With DFT-PBE, we obtain for Mn2NiAl in Pmma a volume of 11.9 Å³/atom.
With DFT-r2SCAN, we obtain for antiperovskite La3InN in Pm-3m a formation energy of -1.04 eV/atom.
Calculations on Li7Si2B3O12 in P-4 with DFT-r2SCAN yield a volume of 8.3 Å³/atom.
As measured, Sr2NiReO6 (I4/m) has a volume of 12.17 Å³/atom (diffraction). Calculations on double perovskite Sr2NiReO6 with r²SCAN+U yield a volume of 12.2 Å³/atom.